C2H8N4O3 (P21/c): theory against experiment

### Volume
| source | value | notes |
|---|---|---|
| r2SCAN+rVV10 | 8.23 Å³/atom | calculated |
| PET-OMat-S+D3(BJ) (machine-learned potential) | 8.468 Å³/atom | calculated |
| r2SCAN+D4 | 8.362 Å³/atom | calculated |
| HSE06+D3(BJ) | 8.414 Å³/atom | calculated |
| rVV10 | 8.497 Å³/atom | calculated |
| r2SCAN+D3(BJ) | 8.334 Å³/atom | calculated |
| experiment | 8.65 Å³/atom | 293 K, diffraction |